DFT results

[TASK] hexagonal Ni2Mo3O8 (P6_3mc, No. 186): largest spin moment on one atom = 1.693 μB; vs lab value: ordered moment = 1.1 μB (hexagonal, polar honeycomb M2Mo3O8 type, single crystal, for Ni, 2 K, single-crystal neutron diffraction)
[HISS+SOC] SnTeS4, neutral Te vacancy in a sheet, 36-atom cell: theoretical widest gap near the Fermi level = 0.967 eV, theoretical gap between filled and empty levels = 0.324 eV
[r2SCAN] trigonal GaAl3PAs3 (P3m1, No. 156), neutral Cu in an interstitial position (Cu_i), supercell of 32 atoms: largest shift of a host atom = 0.068 Å
[LDA] Si2GeSn (Fmm2), (010) surface, 19.4 Å film, hydrogen-capped (remark: doubtful: the gap is so narrow that the bands may be crossed or inverted): theoretical band gap = 0.13 eV
[r2SCAN] orthorhombic Ga3PAsSb (Pmn2_1, No. 31), Ga-site Pb (Pb_Ga) (next to 1 As, 2 P and 1 Sb), substitution level 1/12: lattice constant a = 4.140 Å, lattice constant b = 12.36 Å, lattice constant c = 5.780 Å, mean distance from the doped site to its 4 nearest neighbours = 2.760 Å, change in volume per atom = 3.995 %
[HSE06] tetragonal Ba2Fe2OSe2F2 (I4/mmm, No. 139), (1 0 0) surface plane, d_slab = 6.2 Å: theoretical band gap = 0.00 eV
[HSE06] Cs2PbCl6 (P-3), neutral Cs vacancy, 27-atom cell: theoretical widest gap near the Fermi level = 4.083 eV, net spin moment of the cell = 1 μB, largest spin moment on one atom = 0.057 μB
[LDA] orthorhombic Sr3PdP4 (Immm, No. 71), Sr-site Ca (Ca_Sr) (8-fold site), substitution level 1/12: density of states within about 0.4 eV of the Fermi level = 0.322 states/eV per atom